First-principles data

When Cl5Fr2Li3 (#12) is calculated with PET-MAD-S 1.6 (machine-learned potential) (remark: without LO-TO splitting), the highest Γ-point phonon frequency is 368 cm-1. We ran r2SCAN meta-GGA on CdI4Zn (#17) (remark: without LO-TO splitting) and found that its highest Γ-point phonon frequency is 185 cm-1. We ran DFT (PBEsol) on La2PdZn (#38) (remark: without LO-TO splitting) and found that its highest Γ-point phonon frequency is 160 cm-1. We ran SevenNet-0 (machine-learned potential) on N2TeZr2 (#194) (under an applied pressure of 10 GPa) (remark: without LO-TO splitting) and found that its highest Γ-point phonon frequency is 502 cm-1. We ran r2SCAN meta-GGA on Hg2MgSSeTe (#4) (remark: without LO-TO splitting) and found that its highest Γ-point phonon frequency is 332 cm-1. We ran HSEsol on BaSr4Ca (P4/mmm) (remark: without LO-TO splitting) and found that its highest Γ-point phonon frequency is 131 cm-1. We ran DFT (PBEsol) on AsCuZn (#186) ((11-20) in-plane biaxial strain of +2.4%, no out-of-plane cell relaxation) (remark: without LO-TO splitting) and found that its highest Γ-point phonon frequency is 218 cm-1. In the lab, Bi2Se2Te (rhombohedral tetradymite-type, R-3m) shows a highest zone-centre phonon of 159 cm⁻¹ (300 K, polarised micro-Raman). When Bi2Se2Te (#71) is calculated with rev-vdW-DF2 (remark: without LO-TO splitting), the highest Γ-point phonon frequency is 140 cm-1. We ran PET-OMat-S (machine-learned potential) on Ga2AlIn2As5 (R3m) (on the lattice of Ga2AlIn2Sb5) (remark: without LO-TO splitting) and found that its highest Γ-point phonon frequency is 274 cm-1. We ran DFT-LDA on BCuTe2 (#122) (remark: without LO-TO splitting) and found that its highest Γ-point phonon frequency is 545 cm-1. When AsLi2Na (#225) is calculated with DFT (PBEsol) (remark: without LO-TO splitting), the highest Γ-point phonon frequency is 331 cm-1. We ran r2SCAN meta-GGA on Pb2S3SeSn2 (#166) (remark: without LO-TO splitting) and found that its highest Γ-point phonon frequency is 232 cm-1.